DFT results

| compound | space group | system | functional | remark | result | expt. |
|---|---|---|---|---|---|---|
| 2H-MoSSe | P6<sub>3</sub>mc | point defect Br<sub>S</sub>, 1 in 8 | PBE0 | - | calculated largest gap near E<sub>F</sub> 0.511 eV; calculated occupied-unoccupied gap 0.000 eV; net spin magnetisation per cell 1 μ_B; largest on-site spin moment 0.353 μ_B | MoSSe (P3m1): optical gap = 1.78 eV (film, 1 layer, 0 K, photoluminescence of the neutral exciton) |
| Ga<sub>6</sub>PN<sub>5</sub> | Cm | - | DFT (PBEsol) | doubtful | directional harmonic mean hole mass ⟨1/m<sub>h</sub>*⟩⁻¹ 0.309 mₑ | - |
| zinc-blende InP | F-43m | - | DFT (PBEsol) | - | cell volume per atom 25.4 Å^3/atom | volume = 25.03 Å³/atom (diffraction) |
| ordered TiCl<sub>1.5</sub>Br<sub>1.5</sub> | - | point defect Pb<sub>Ti</sub> in a sheet, 1 in 8 | DFT (PBE) | - | substitution energy 1.45 eV | - |
| rock-salt SnSe | Fm-3m | (001) surface, 17.8 Å film | HSE06 hybrid DFT | - | calculated bandgap 0.44 eV | bulk SnSe (Pnma): band gap = 0.9 eV (indirect) |
| VCoSi(110) surface | F-43m | 7.7 Å film | DFT (PBE) | - | surface energy σ 2.68 J m-2 | - |
| AgCl | - | (001) film, about 11 Å thick, with Li for the outermost Ag | vdW-DF-cx | - | ionization potential 5.33 eV | - |
| cadmium dichloride (CdCl<sub>2</sub>) | C2/m | point defect Mg<sub>Cd</sub>, 1 in 12 | HSE06@PBE | - | calculated largest gap near E<sub>F</sub> 4.758 eV; calculated occupied-unoccupied gap 4.758 eV | undoped CdCl2 (R-3m): band gap = 6.4 eV (single crystal, near-normal-incidence reflectance) |
| TiRuTe(110) surface | F-43m | 10.7 Å film | DFT (PBEsol) | - | ionization potential 4.10 eV | - |
| discandium trisulfide (Sc<sub>2</sub>S<sub>3</sub>) | C2/m | point defect Se<sub>S</sub> (site 1 of 2), 1 in 18 | optB88-vdW | doubtful: it includes the strain energy of another functional's geometry | substitution energy 0.80 eV | - |
| Sn<sub>2</sub>CdSeTe<sub>2</sub> | P2<sub>1</sub>/m | - | DFT-LDA | - | calculated bandgap 0.00 eV | - |
| MgSc2Ga2 | P4/mbm | (100) surface, 14.5 Å film | DFT (PBEsol) | - | work function Φ 3.61 eV | - |
| RuNiSi<sub>2</sub>(100) surface | P2<sub>1</sub> | 4.6 Å film | PET-OMat-S (machine-learned potential) | - | surface energy σ 2.30 J m-2 | - |
| In<sub>2</sub>GaAs<sub>3</sub>(100) surface | I-4m2 | 6.3 Å film | DFT-LDA | - | ionization potential 5.06 eV | - |
| Mg<sub>2</sub>TiGeO<sub>6</sub> | R3 | neutral point defect Cu<sub>i</sub>, 40-atom cell | r2SCAN meta-GGA | - | net spin magnetisation per cell 1 μ_B; largest on-site spin moment 0.381 μ_B | - |
| YSc<sub>2</sub>InN<sub>4</sub>(100) surface | I-4m2 | 9.3 Å film | DFT (PBEsol) | - | ionization potential 3.76 eV | - |